Calculated properties

At the PET-OMat-S (machine-learned potential) level, Al2Tl2SSe3 in P3m1 (-1% isotropic strain within the (0001) plane) shows a strain energy Es of 1.558 meV atom⁻¹ and an avg. in-plane stress (+ = tension) of -1.046 GPa. According to DFT-HSE06, Y4AgZn in P4/mmm (remark: without LO-TO splitting) has a highest Γ-point phonon frequency of 142 1/cm. At the SOGGA11 level, NbNi2Si2 in P4/mbm shows a V/N of 13.1 Å^3/atom. According to DFT-r2SCAN, CaHgF4 in P4/mmm has a theoretical electronic band gap of 3.00 eV. According to DFT-PBEsol, Rb2Li2ZrTe4 in C222 has a theoretical electronic band gap of 1.49 eV. At the DFT-PBEsol level, AlPO4 in P21 shows a V/N of 15.8 Å^3/atom. In experiments on AlPO4 (P3121), the volume is 12.86 Å³/atom (diffraction). At the DFT-r2SCAN level, AgCuAl2 in Cmme shows an electronic density of states near the Fermi level (within about 0.2 eV) of 0.267 states/eV per atom. At the WC level, HfRhNiCu in Pmmm shows a theoretical electronic band gap of 0.00 eV. At the DFT-r2SCAN level, Zr2MgIn in I4/mmm shows an electronic density of states near the Fermi level (within about 0.2 eV) of 0.860 states/eV per atom, an average Fermi velocity of 3.955 10⁵ m/s, a direction-averaged Drude plasma frequency of 4.143 eV, an intraband plasma frequency ωp (E ∥ ab) of 4.618 eV, an unscreened plasma frequency along c of 2.974 eV and a ρ × λ (directional average) of 12.64 10⁻¹⁶ Ω m². According to CHGNet 0.3.0 (machine-learned potential), Zn2Cd4SeTe5 in P3m1 (-3% isotropic strain within the (0001) plane) has a strain energy Es of 4.943 meV atom⁻¹ and an avg. in-plane stress (+ = tension) of -0.837 GPa. At the DFT-r2SCAN level, ZrO2 in P42/nmc (-2% uniaxial strain along [001]) shows a strain energy Es of 4.325 meV atom⁻¹ and an applied uniaxial stress (σ > 0 for tension) of -6.322 GPa. At the r2SCAN+D3(BJ) level, InSiTe3 in P-31m (uniaxially strained by -2.4% along [1-100]) shows a lowest zone-center optical phonon frequency (negative if imaginary) of 39.06 1/cm.